Experiment gives LaCuO2 (R-3m) a volume of 18.10 Å³/atom (diffraction). LaCuO2 (P4/nmm) was studied in r²SCAN, where its volume equals 14.0 Å3/atom.

Zr3Se2Br6 (P-3m1) (spin polarization neglected) was studied in r2SCAN+rVV10, where its volume equals 27.8 Å3/atom.